Computed values

According to HSEsol, the sodium aluminum fluoride Na$_{3}$AlF$_{6}$ (space group P2$_{1}$/c, No. 14) has a ΔH$_{f}$ of -3.3 eV per atom. In the lab, Na3AlF6 (P21/c) shows a formation enthalpy of -3309.5 kJ/mol, or -3.4301 eV/atom (α, 298 K).
According to RPBE, elpasolite Cs$_{2}$NaBiCl$_{6}$ has a cell volume per atom of 37 A^3/atom. In the lab, it shows a volume of 31.87 Å³/atom (298 K, diffraction).
According to BEEF-vdW, with its ensemble's spread, cubic ThO$_{2}$ has a ΔH$_{f}$ of -3.9 eV per atom. Experimentally, it has a formation enthalpy of -1226 kJ/mol (298 K).
According to rev-vdW-DF2, rocksalt EuS has a cell volume per atom of 24 A^3/atom. In experiments on EuS (Fm-3m), the volume is 26.58 Å³/atom (diffraction).
According to r²SCAN0, Mn2Al3Si3O11(OH)3 (space group P21/m) has an a-axis length of 8.595 Å, a lattice constant b of 5.716 Å, a length of lattice vector c of 9.640 Å and a unit cell parameter beta of 109.12 deg.
According to DFT (PBEsol), the indium nitride InN has an a-axis length of 3.536 Å and a length of lattice vector c of 5.712 Å. In the lab, it shows a = 3.548 Å (hexagonal).
At the HSEsol level, spinel CdIn$_{2}$S$_{4}$ shows a cell volume per atom of 23 A^3/atom. Experiment gives it a volume of 22.48 Å³/atom (diffraction).
At the DFT (PBEsol) level, wurtzite AlN (space group P63mc) (remark: without LO-TO splitting) shows an ω$_{max}$(Γ) of 713 cm⁻¹. Measurements on AlN (F-43m) find a highest zone-centre phonon of 646 cm⁻¹ (film, infrared spectroscopic ellipsometry).
At the HSE06+D3 level, the lithium calcium osmium oxide LiCa$_{3}$OsO$_{6}$ (space group R$\bar{3}$c, No. 167) shows a characteristic Debye temperature Θ of 519 K.
According to RPBE, NbF5 (space group C2/m) (remark: it relaxed far from the starting structure) has an a-axis length of 10.954 Å, a lattice constant b of 15.593 Å, a length of lattice vector c of 6.332 Å and a unit cell parameter beta of 85.61 deg. Measurements on it find a = 9.627, b = 14.456, c = 5.128 Å (293 K, powder XRD, on the paper's own axes).
At the DFT (LDA) level, the silver vanadium oxide Ag$_{4}$V$_{2}$O$_{7}$ (space group Pbca, No. 61) (remark: it relaxed far from the starting structure) shows a ΔH$_{f}$ of -1.5 eV per atom.
According to B3LYP, LiZnN (space group F-43m) has a ΔH$_{f}$ of -0.4 eV per atom. In experiments on LiZnN (F-43m), the formation enthalpy is -137 kJ/mol, or -0.475 eV/atom (powder, high-temperature oxide melt drop solution calorimetry).
At the hybrid DFT (HSE06) level, rutile-type MnF$_{2}$ (crystal structure from r2SCAN with D4 dispersion) (remark: on the structure from r²SCAN+D4, of the electrons alone, at long wavelengths) shows a refraction index of 1.52 and a birefringence of 0.0257. Experimentally, it has a refractive index of 1.476 (rutile, single crystal) and a size of the birefringence of 0.029 (at 632 nm).
According to HSE06+D3, B2 FeAl has a ΔH$_{f}$ of -0.2 eV per atom. In experiments on it, the formation enthalpy is -0.265 eV/atom (B2).
According to rev-vdW-DF2, C15 ZrZn$_{2}$ has a cell volume per atom of 17 A^3/atom. In experiments on it, the volume is 16.86 Å³/atom (diffraction).
According to MS2, cubic Hf$_{3}$N$_{4}$ (space group I$\bar{4}$3d, No. 220) has an a-axis length of 6.655 Å. In experiments on it, a = 6.702 Å (powder).
At the HSE06+D3 level, CeRu2Si2 (space group I4/mmm) shows a cell volume per atom of 16 A^3/atom. Experimentally, CeRu2Si2 (I4/mmm) has a volume of 17.15 Å³/atom (diffraction).
At the HSEsol level, Cs$_{2}$AgBiBr$_{6}$ double perovskite (remark: the highest of several) shows a ν$_{LO}$(Γ) of 181 cm⁻¹.
At the rVV10 level, NaVSi$_{2}$O$_{6}$ pyroxene shows a rigidity modulus μ of the isotropic aggregate of 66.4 GPa, an E$_{iso}$ of 167 GPa, an isotropic Poisson's ratio of 0.255, a stiffness matrix element C11 of 217 GPa, a stiffness matrix element C12 of 87.2 GPa and a stiffness matrix element C13 of 52.1 GPa.
At the PBE0 level, thortveitite-type Mn$_{2}$P$_{2}$O$_{7}$ shows a ΔH$_{f}$ of -2.3 eV per atom.
According to DFT (r2SCAN), rhombohedral Sb (space group R-3m) has a v$_{L}$ of 3.23 km/s, a transverse sound speed c$_{T}$ of 1.96 km/s and a characteristic Debye temperature Θ of 192 K. As measured, it has a longitudinal speed of sound of 3.14 km/s (298 K), a transverse speed of sound of 1.73 km/s (293 K) and a Debye temperature of 200 K (0 to 300 K, approximate value).
At the LAK level, BiSeI (space group Pnma) (on the r2SCAN+rVV10 structure) shows a calculated direct band gap of 2.07 eV. Experimentally, BiSeI (Pnma) has a smallest direct gap of 1.39 eV (film, room-temperature photoluminescence peak).
At the optB86b-vdW level, Ni2B (space group I4/mcm) shows a ΔH$_{f}$ of -0.3 eV per atom. In experiments on it, the formation enthalpy is -63.8 kJ/mol (tetragonal, 298 K).
According to HSEsol, roquesite (CuInS$_{2}$) (remark: without LO-TO splitting) has an ω$_{max}$(Γ) of 335 cm⁻¹. In experiments on it, the highest zone-centre phonon is 328 cm⁻¹ (infrared spectroscopy).